{"compound": "Pt2CsSe3", "space_group": "R-3m, no. 166", "method": "HSE06", "computed bandgap [eV]": 1.8}
{"compound": "Sc5Te4Se4", "space_group": "P2/m, no. 10", "method": "r2SCAN+rVV10", "computed bandgap [eV]": 0.0}
{"compound": "Be7Ge8SiP16", "space_group": "P-4, no. 81", "method": "r2SCANh", "computed bandgap [eV]": 0.0}
{"compound": "VAlBeO4", "space_group": "Pnma, no. 62", "method": "HSE06", "computed bandgap [eV]": 3.0}
{"compound": "W3Pb4Sr11N12", "space_group": "R3, no. 146", "method": "r2SCAN+rVV10", "computed bandgap [eV]": 1.5}
{"compound": "PrLuO3", "space_group": "Pnma", "method": "HSE06", "remark": "4f levels left out", "computed bandgap [eV]": 6.2}
{"compound": "SnIr2ZrSb2", "space_group": "P-4m2, no. 115", "method": "HSE06", "computed bandgap [eV]": 0.0}
{"compound": "FeSb8(BF4)7F36", "space_group": "Pm", "method": "HSE06", "computed bandgap [eV]": 5.1}
{"compound": "NdVO4", "space_group": "P21/c", "experiment": "band gap = 3.26 eV (monazite, single crystal, 298 K, metastable, recovered after decompression, optical absorption)", "method": "HSE06", "remark": "4f levels left out", "computed bandgap [eV]": 5.1}
{"compound": "WSeCl4", "space_group": "I4, no. 79", "method": "G0W0 with spin-orbit coupling", "computed bandgap [eV]": 3.2}
{"compound": "Bi4Ba11Te5", "space_group": "Cc, no. 9", "method": "HSE06", "computed bandgap [eV]": 1.6}
{"compound": "AlGaSb2", "space_group": "P-4m2, no. 115", "method": "an optimally tuned hybrid with spin-orbit coupling", "computed bandgap [eV]": 0.9}
{"compound": "BeS", "space_group": "R3m", "experiment": "BeS (F-43m): band gap = 5.5 eV", "method": "HSE06+D3", "computed bandgap [eV]": 4.7}
{"compound": "copper(I) tetrabromoaluminate", "space_group": "P-42c, no. 112", "experiment": "optical gap = 4.39 eV (powder, diffuse reflectance onset)", "method": "HSE06", "computed bandgap [eV]": 4.0}
{"compound": "sodium arsenide", "space_group": "Fm-3m, no. 225", "method": "HSE06", "computed bandgap [eV]": 0.9}
{"compound": "WZn3Mg5Si3O17", "space_group": "P1, no. 1", "method": "HSE06", "computed bandgap [eV]": 4.8}
{"compound": "GaLa6Te5", "space_group": "P-3m1, no. 164", "method": "HSE06", "computed bandgap [eV]": 0.0}
{"compound": "Mg2ZnBeSe4", "space_group": "I-4", "method": "HSE06", "computed bandgap [eV]": 3.5}
{"compound": "lead iodide", "space_group": "Ibam, no. 72", "experiment": "PbI2 (P-3m1): band gap = 2.55 eV (a direct gap, at about 4 K, from the exciton series)", "method": "HSE06+D3", "computed bandgap [eV]": 2.4}
{"compound": "Ac5Sb4F3", "space_group": "P-1, no. 2", "method": "r²SCAN", "computed bandgap [eV]": 0.4}
{"compound": "MgPb4Se5", "space_group": "C2/m, no. 12", "method": "HSE06", "computed bandgap [eV]": 1.0}
{"compound": "Rh2Ge3Te3", "space_group": "P-1, no. 2", "method": "HSE06", "computed bandgap [eV]": 0.0}
{"compound": "Na5Mo2O8(OH)·H2O", "space_group": "P2_1/m, no. 11", "method": "HSE06", "computed bandgap [eV]": 5.1}
{"compound": "Cu4NiGe", "space_group": "P2_1/m, no. 11", "method": "r²SCAN", "computed bandgap [eV]": 0.0}
{"compound": "alpha-Al2O3", "space_group": "R-3c", "experiment": "band gap = 8.7 eV (hR10, ceramic, >99% purity)", "method": "DD-RSH-CAM", "computed bandgap [eV]": 10.1}
{"compound": "Cd6Cs4S9", "space_group": "P1, no. 1", "method": "G0W0 with spin-orbit coupling", "computed bandgap [eV]": 3.3}
{"compound": "CsDyMgSe3", "space_group": "Cmcm", "method": "r²SCAN", "remark": "4f levels left out", "computed bandgap [eV]": 2.9}
{"compound": "magnesium thioaluminate", "space_group": "P-3m1, no. 164", "experiment": "MgAl2S4 (Pnma): band gap = 4.14 eV (single crystal, 300 K, optical energy gap)", "method": "HSE06+D3", "computed bandgap [eV]": 3.0}
{"compound": "Ni4MnGe3O12", "space_group": "R-3", "method": "r2SCAN+U", "computed bandgap [eV]": 2.5}
{"compound": "NiTaCs2As2", "space_group": "P-4m2, no. 115", "method": "r2SCAN+rVV10", "computed bandgap [eV]": 0.0}
{"compound": "Ta2Zn4O9", "space_group": "P-3c1, no. 165", "method": "HSE06", "computed bandgap [eV]": 4.8}
{"compound": "MgLi2B4C4", "space_group": "P2/c, no. 13", "method": "HSE06", "computed bandgap [eV]": 1.9}